When Tl3VSe4 [I-43m] is calculated with r²SCAN, without spin-orbit coupling, over all directions, the mean electron effective mass is 2.14 m_e.
When V4InGaC2 [P-6m2] is calculated with r²SCAN, the shear modulus is 121 GPa and the Young's modulus is 296 GPa.
When pyrochlore La2Hf2O7 [Fd-3m] is calculated with DD-r²SCANH with spin-orbit coupling, the calculated band gap is 6.83 eV. Experimentally, La2Hf2O7 (Fd-3m) has a band gap of 5.6 eV (film, photoconductivity).
We ran RPBE on the orthorhombic Mg₂Pd₅Cu (201) surface [Pbam, No. 55] (remark: on (201), next to Mg and Pd) and found that its energy of H2's fragments side by side in RPBE is -0.50 eV.
When Ag at infinite dilution in monoclinic V₉Fe₃Ga₄ [Pm, No. 6] is calculated with r²SCAN, the heat of solution of Ag is 0.98 eV, the heat of solution of Ag at saturation is 0.98 eV and the change of volume by one atom of Ag is 5.2 Å³.
When the monoclinic Cu₂In₂Se₃S (110) surface [C2, No. 5] is calculated with r²SCAN, the surface energy is 0.44 J/m2.
When orthorhombic Th₃Ni₄Si₄ [Immm, No. 71] is calculated with r²SCAN, the net magnetic moment is 0.00 μB/atom.
When Cu2InAlS4 [I-4] is calculated with the study of doping limits (r²SCAN+rVV10, against HSE06's band edges), the n-type doping limit below the conduction-band bottom is 0.51 eV, the p-type doping limit above the valence-band top is -0.11 eV and the lower doping limit is -0.11 eV.
We ran r²SCAN on the rhombohedral Hf₅Ga₂C₃ (0001) surface [R3̄m, No. 166] and found that its adsorption energy of F by r2SCAN is -3.314 eV.
When CuTaO3 [C2/m] is calculated with a search for surface states (r²SCAN) (remark: may differ on a face or cut of like energy), the calculated reach of empty surface states into the gap is 0.00 eV, the calculated reach of filled surface states into the gap is 0.89 eV and the calculated part of the gap that surface states fill is 0.89 eV.
We ran r²SCAN on the cubic Fe₃NiSi (201) surface [P2₁3, No. 198] and found that its surface energy is 2.30 J/m2.
We ran r²SCAN on Ba3Hf2Se7 [I4/mmm] and found that its net magnetic moment is 0.00 μB/atom.
When orthorhombic Cu₆Al₅ [Cmmm, No. 65] is calculated with r²SCAN, the calculated band gap is 0.00 eV.
When tetragonal MgHgZn₂S₄ [I4̄, No. 82] is calculated with HSE06, the calculated least direct gap is 2.59 eV, the calculated band gap with spin-orbit coupling is 2.57 eV, the density is 4.57 g/cm³ and the energy above competing phases is 12 meV/atom.
We ran r²SCAN on β-PbO2 [P42/mnm] and found that its volume is 14.1 Å³/atom. Measurements on it find a volume of 13.88 Å³/atom (diffraction).
When tetragonal FePd₈ [I4/mmm, No. 139] is calculated with r²SCAN, the formation energy is -0.10 eV/atom.
We ran the study of adsorption in HSE06 (starting from r²SCAN's structures) on the (0001) surface of Ti6GaGe [P-6m2] (remark: on one of two sides that nearly tie) and found that its adsorption energy of H by HSE06 is -1.50 eV, its adsorption energy of S by HSE06 is -3.48 eV and its adsorption energy of H less that of S by HSE06 is 1.98 eV.
We ran r²SCAN on tetragonal CuHg₂GaS₄ [I4̄, No. 82] (remark: no self-trapped carrier was found) and found that its hole self-trapping energy is 0.00 eV.
We ran r²SCAN+rVV10 on monoclinic PbZrO₄ [P2/c, No. 13] and found that its calculated band gap is 2.31 eV.
We ran the study of doping limits (r²SCAN, against HSE06's band edges) on monoclinic Ca₂Ti₃O₈ [C2/m, No. 12] and found that its n-type doping limit below the conduction-band bottom is -0.324 eV and its p-type doping limit above the valence-band top is 1.75 eV.
When PbAu2F8 [I-4] is calculated with r²SCAN, the density is 7.41 g/cm³, the energy above competing phases is -69 meV/atom and the cohesive energy is 3.14 eV/atom.
When La16TiCu15Sb32 [I-42m] is calculated with r²SCAN+rVV10, the volume is 24.9 Å³/atom.
We ran r²SCAN on the (11-1) surface of Cs2SiS3 [C2/m] and found that its surface energy is 0.15 J/m2.
When the orthorhombic NbRhSi (012) surface [Pnma, No. 62] is calculated with r²SCAN+rVV10, the work function is 4.41 eV.